Simulation summary

compound  space group  theory  mean atomic volume of the structure optimised with a machine-learned potential and not with DFT [Å3/atom]  E<sub>f</sub> (MLIP energy and geometry, not DFT-relaxed) [eV per atom]  MLIP energy above competing phases (MLIP-relaxed structure, no DFT relaxation) [meV/atom]  lab value
scandium chromite  R-3  a learned potential, on a structure that the potential relaxed and DFT didn't  10.58  -3.098  49  -
AgCaO2  Cmcm  a learned potential, on a structure that the potential relaxed and DFT didn't  14.70  -1.558  151  -
MoSiC<sub>2</sub>  P6<sub>3</sub>mc  a learned potential, on a structure that the potential relaxed and DFT didn't  10.24  0.136  401  -
CuO  R-3c  a learned potential, on a structure that the potential relaxed and DFT didn't  12.76  -0.690  73  CuO (C2/c): volume 10.13 Å³/atom (diffraction), formation enthalpy -0.804 eV/atom (298 K)
Ba2Fe3Co5Sn6Sb18  R-3  a learned potential, on a structure that the potential relaxed and DFT didn't  22.63  -0.257  31  -
LiB<sub>2</sub>C<sub>5</sub>N  Pnma  a learned potential, on a structure that the potential relaxed and DFT didn't  8.86  -0.346  107  -
SrPtTe  P63/mmc  a learned potential, on a structure that the potential relaxed and DFT didn't  25.55  -1.149  199  -
Mo<sub>2</sub>CoAs<sub>3</sub>  P6<sub>3</sub>/mmc  a learned potential, on a structure that the potential relaxed and DFT didn't  15.16  -0.310  21  -